At the hybrid DFT (HSE06) level, Cs2Li3At5 (C2/m) (+3.6% biaxial strain in the (100) plane) shows a volume of 45 Å³ per atom.

Experimentally, PdLu (Pm-3m) has a volume of 19.91 Å³/atom (diffraction). At the hybrid DFT (HSE06) level, PdLu (P21/m) shows a volume of 21 Å³ per atom.

As measured, YIr (Pm-3m) has a volume of 19.65 Å³/atom (diffraction). According to DFT-PBEsol, YIr (P63/mmc) has a volume of 22 Å³ per atom.

At the hybrid DFT (HSE06) level, ZrIr2Li (P4/mmm) shows a volume of 15 Å³ per atom.

At the DFT (LDA) level, Pd2RbCs3Te4 (C2) (at a pressure of 4 GPa) shows a volume of 31 Å³ per atom.

At the DFT (r2SCAN) level, GaMoO4 (I41md) shows a volume of 11 Å³ per atom.

At the HISS level, Bi4As2Se3O (Cm) shows a volume of 27 Å³ per atom.

According to hybrid DFT (HSE06), Sn2Ag2CaBa (Imm2) ((100) biaxial strain, ε = -0.75%) has a volume of 28 Å³ per atom.

According to DFT (r2SCAN), BiFrCl6 (R-3) has a volume of 33 Å³ per atom.

Experiment gives unstrained TiCr2 (P63/mmc) a volume of 14.05 Å³/atom (diffraction). According to DFT-PBEsol, TiCr2 (Fd-3m) (+1.5% biaxial strain in the (001) plane) has a volume of 13 Å³ per atom.

At the DFT (LDA) level, Zn5S3SeTe (R3m) (+1.5% biaxial strain in the (10-10) plane) shows a volume of 21 Å³ per atom.

As measured, MoTe2 (P63/mmc) has a volume of 24.96 Å³/atom (diffraction). At the r2SCAN+rVV10 level, hexagonal MoTe2 shows a volume of 26 Å³ per atom.

According to PBEsol+D3(BJ), In3Ca (Pm-3m) has a volume of 23 Å³ per atom.

At the BEEF-vdW level, Re3S5Te (Cm) shows a volume of 20 Å³ per atom.

According to r2SCAN+D3(BJ), Ga2CuAuSe4 (I-4) has a volume of 23 Å³ per atom.

In the lab, unstrained SiS2 (I-42d) shows a volume of 21.34 Å³/atom (diffraction). At the MACE-MPA-0+D3(BJ) (machine-learned potential) level, CdI2-type SiS2 (P-3m1) ((0001) biaxial strain, ε = -1.5%) shows a volume of 18 Å³ per atom.

According to SevenNet-0 (machine-learned potential), full-Heusler Ru2VSi (at a pressure of 2.5 GPa) (remark: not the ground state) has a volume of 13 Å³ per atom.

According to vdW-DF2, FeC2N2SeS (Cm) (remark: not the ground state; doubtful: the cell isn't fully relaxed) has a volume of 18 Å³ per atom.

At the DFT (r2SCAN) level, Zn2HgCdTe4 (P3m1) shows a volume of 32 Å³ per atom.

Experiment gives PbSe (Fm-3m) a volume of 28.67 Å³/atom (298 K, diffraction). According to optB88-vdW, rock-salt PbSe has a volume of 30 Å³ per atom.

According to AM05, CuPd2Zn (Fm-3m) has a volume of 13 Å³ per atom.

At the HSE12 level, BiYNa2O4 (P2/m) (at a pressure of 7.5 GPa) shows a volume of 13 Å³ per atom.

At the DFT (r2SCAN) level, Mg2CaBa3 (P4/mmm) shows a volume of 46 Å³ per atom.

As measured, AlFe (Pm-3m) has a volume of 12.32 Å³/atom (diffraction). At the DFT (r2SCAN) level, AlFe (Imma) shows a volume of 13 Å³ per atom.

According to BEEF-vdW, ZnBa (Pm-3m) has a volume of 35 Å³ per atom.

Measurements on unstrained SrRuO3 (Pnma) find a volume of 12.08 Å³/atom (diffraction). At the hybrid DFT (HSE06) level, SrRuO3 (I4/mcm) (+0.5% biaxial strain in the (110) plane) shows a volume of 12 Å³ per atom.

According to DFT (r2SCAN), KCd2InSe4 (I-42m) has a volume of 31 Å³ per atom.

According to DFT-PBEsol, GaInNa2Se4 (I-42m) has a volume of 28 Å³ per atom.

At the optB86b-vdW level, Y3O4Br (P4/mmm) shows a volume of 17 Å³ per atom.

At the DFT (r2SCAN) level, Cu2SnSb (R-3m) (remark: doubtful: it relaxed to a cell whose proportions differ from the given one's by over 8%) shows a volume of 20 Å³ per atom.

At the PET-MAD-S 1.6 (machine-learned potential) level, Nb2CSi (Imm2) shows a volume of 13 Å³ per atom.

According to SevenNet-0 (machine-learned potential), Ga2Au2MgSr (P-3m1) has a volume of 22 Å³ per atom.